Q: What does rev-vdW-DF2 give for In2Ga3AlSb6 in P3m1?
A: The atomic volume is 32 Å^3/atom.

Task: estimate the PET-OMAD-S+D3(BJ) (machine-learned potential) result for tetragonal copper(I) iodide in P4/nmm ([110] axis strained uniaxially by +2%).
Answer: atomic volume 23 Å^3/atom
Experiment gives unstrained CuI (F-43m) a volume of 27.74 Å³/atom (diffraction).

Q: What does SCAN give for Ti in Im-3m?
A: The atomic volume is 17 Å^3/atom.
In experiments on it, the volume is 17.68 Å³/atom (298 K, diffraction).

Q: What does PET-OMat-S (machine-learned potential) give for HfNb3Mo2C3 in P3m1?
A: The atomic volume is 14 Å^3/atom.

Q: What does GGA-PBE give for trigonal Ag₂Cu₇Sn₂Bi in P3m1?
A: The atomic volume is 16 Å^3/atom.

Task: estimate the GGA-PBEsol result for cubic LiRhAl₂ in Fm-3m (+1% (001) biaxial strain).
Answer: atomic volume 13 Å^3/atom
In experiments on unstrained LiRhAl2 (Fm-3m), the volume is 13.35 Å³/atom (diffraction).

Task: estimate the MACE-MPA-0 (machine-learned potential) result for cubic LaPt₄In in F-43m.
Answer: atomic volume 19 Å^3/atom

Q: What does GGA-PBE give for monoclinic zinc metagermanate in C2/c?
A: The atomic volume is 13 Å^3/atom.